With B3PW91, we obtain for ZnS (F-43m) (on the lattice of ZnSe) a computed energy band gap of 2.85 eV. Experimentally, unstrained ZnS (zincblende, F-43m) has a band gap of 3.7 eV (300 K).

Calculations on TiSi2O6 (C222) (biaxially strained by -2.4% in the (100) plane) with DFT (PBE) yield a computed energy band gap of 4.41 eV.

Calculations on HfSSe (P63mc) with HSE06@PBE yield a computed energy band gap of 1.35 eV.

Calculations on w-BN with GW (G0W0 from PBEsol) yield a computed energy band gap of 6.73 eV. As measured, BN (phase not stated) has a band gap of 6.0 eV (indirect).

With HSE06@PBE, we obtain for ordered Na0.5Li0.5NbO3 (R3) a computed energy band gap of 5.97 eV.

With GFN1-xTB (tight binding), we obtain for ordered Si0.5Ge0.5 (Cm) ([100] axis strained by +3%, remaining dimensions unchanged) (remark: doubtful: the gap is so narrow that the bands may be crossed or inverted) a computed energy band gap of 0.12 eV. Experimentally, Si0.5Ge0.5 (alloy, amorphous) has an optical gap of 1.45 eV (film, hydrogenated a-Si,Ge:H, about 50 at.% Ge, glow discharge, Tauc plot).

Calculations on In3AlO6 (R3) with HSE06@PBE yield a computed energy band gap of 3.33 eV.

Calculations on GeSi2 (C2/m) (uniaxial strain ∥ [100]: +3%) with GFN1-xTB (tight binding) (remark: doubtful: the gap is so narrow that the bands may be crossed or inverted) yield a computed energy band gap of 0.03 eV.

Calculations on ordered MgSn0.25Ge0.25Si0.5N2 (P1) with DFT (r2SCAN) yield a computed energy band gap of 3.15 eV.

Calculations on sodium niobium nitride (NaNbN2) (R-3m) (uniaxial strain ∥ [1-100]: -1%) with GLLB-SC yield a computed energy band gap of 2.19 eV.

Calculations on hafnium tin sulfide (HfSnS4) (P-3m1) (biaxially strained by -1.2% in the (0001) plane) with PW91 yield a computed energy band gap of 0.89 eV.

With DFT (LDA), we obtain for Ga4Al2P3As3 (P3m1) (uniaxial strain ∥ [11-20]: -0.5%) a computed energy band gap of 0.73 eV.

Calculations on HfPtS2Se2 (P2/m) (+2.25% shear strain between [001] and [010]) with GW (G0W0 from PBE) yield a computed energy band gap of 1.15 eV.

Calculations on 1T-IrTe2 (uniaxial strain ∥ [11-20]: +0.75%) with PBE+D3(BJ) yield a computed energy band gap of 0.00 eV. Experimentally, unstrained IrTe2 (C2/m) has a band gap of 0 eV (a metal, no gap).

With DFT (PBEsol), we obtain for ordered Hf0.5Zr0.5WMo (Imm2) a computed energy band gap of 0.00 eV.

Calculations on TiNbCSi (R3m) (lattice parameters set to HfNbCSi values) with DFT (PBEsol) yield a computed energy band gap of 0.00 eV.

With DFT (PBE), we obtain for a 2D form of gallium selenide (GaSe) (+3% in-plane uniaxial strain perpendicular to the shortest lattice vector, other dimensions fixed) a computed energy band gap of 1.48 eV.

With BLYP, we obtain for C (Fd-3m) (at 1.5 GPa) a computed energy band gap of 4.36 eV. Measurements on C (diamond, Fd-3m) at ambient pressure find a band gap of 5.5 eV (298 K).

With revPBE, we obtain for orthorhombic perovskite KNbO3 a computed energy band gap of 2.01 eV.

Calculations on TiPN3 (Amm2) with DFT (r2SCAN) yield a computed energy band gap of 0.90 eV.

Calculations on B1 SrO with hybrid DFT (HSE06) yield a computed energy band gap of 4.94 eV. Measurements on it find a band gap of 5.7 eV.

With DFT (r2SCAN), we obtain for ordered Sn0.25Si0.25Ge0.5 (P3m1) (biaxially strained by +3% in the (0001) plane) a computed energy band gap of 0.00 eV.

Calculations on cesium zinc zirconium fluoride (Cs2Zn3ZrF12) (R-3m) with MS2 yield a computed energy band gap of 3.96 eV.

Calculations on tetragonal SiS2 (I-42d) (biaxially strained by -0.75% in the (001) plane) with GW (G0W0 from PBE) yield a computed energy band gap of 4.01 eV.

Calculations on RhCoAl2 (Fm-3m) with DFT (r2SCAN) yield a computed energy band gap of 0.00 eV.

With hybrid DFT (HSE06), we obtain for MoSSe (P-6m2) a computed energy band gap of 1.08 eV. As measured, MoSSe (P3m1) has an optical gap of 1.78 eV (film, 1 layer, 0 K, photoluminescence of the neutral exciton).

With DFT (PBE), we obtain for ScLuTa2O8 (P2) (+3% uniaxial strain along [001], other dimensions held) a computed energy band gap of 3.91 eV.

With rSCAN, we obtain for niobium phosphide (NbP) (I41md) (biaxially strained by +1% in the (001) plane, cell otherwise fixed) a computed energy band gap of 0.00 eV. Experiment gives unstrained NbP (I41md) a band gap of 0 eV (a metal, no gap).

With DFT (r2SCAN), we obtain for hafnium titanium vanadium nitride (HfTi2V2N5) (R-3m) (uniaxial strain ∥ [0001]: +0.8%) a computed energy band gap of 0.00 eV.

Calculations on Ga4N3As (P3m1) with r2SCAN+D4 yield a computed energy band gap of 0.00 eV.

Calculations on Sb2Te3 (R-3m) with r2SCAN+rVV10 yield a computed energy band gap of 0.28 eV. In experiments on Sb2Te3 (R-3m), the band gap is 0.3 eV (rhombohedral).

With DFT (LDA), we obtain for magnesite (MgCO3) (R-3c) a computed energy band gap of 4.82 eV.